PBEsol run on silver tetrathiophosphate in Pmn2_1, no. 31, uniaxial [010] strain of -3.6% finished: volume per atom = 20.5 Å³/atom [expt.: unstrained Ag3PS4 (Pmn21): volume = 21.32 Å³/atom (diffraction)]
r²SCAN+rVV10 run on WMo2Te6 in C2/m, -1.2% biaxial strain in the (001) plane finished: volume per atom = 25.4 Å³/atom
MACE-MPA-0 (machine-learned potential) run on In8AsPS4 in Amm2 finished: volume per atom = 26.4 Å³/atom
GAM run on N2Na2Ti in P-3m1, no. 164 finished: volume per atom = 15.1 Å³/atom